Simulation summary

Compound & Symmetry & Method & Remark & Enthalpy of formation [eV/atom] & measured \\
\hline
Ga$_{4}$AlBAs$_{6}$ & No. 156 & DFT-HSE06 & - & -0.32 & - \\
aluminium antimonide & No. 194 & DFT-PBEsol & - & 0.01 & AlSb (F-43m): formation enthalpy = -50.4 kJ/mol \\
CuW$_{3}$ & No. 71 & MS0 & doubtful: it includes the strain energy of another functional's geometry & 0.35 & - \\
AuInGa$_{4}$Se$_{8}$ & No. 111 & DFT-PBEsol & - & -0.48 & - \\
MoPtPdCu & F-43m & AM05 & doubtful: it includes the strain energy of another functional's geometry & 0.07 & - \\
LaNiRuSn$_{2}$ & No. 129 & DFT-r2SCAN & - & -0.54 & - \\
Ni3B2 & Imma & PET-OMat-S (machine-learned potential) & - & 0.00 & - \\
Ag$_{2}$ScAlSTe$_{3}$ & No. 1 & MACE-MPA-0 (machine-learned potential) & - & -0.62 & - \\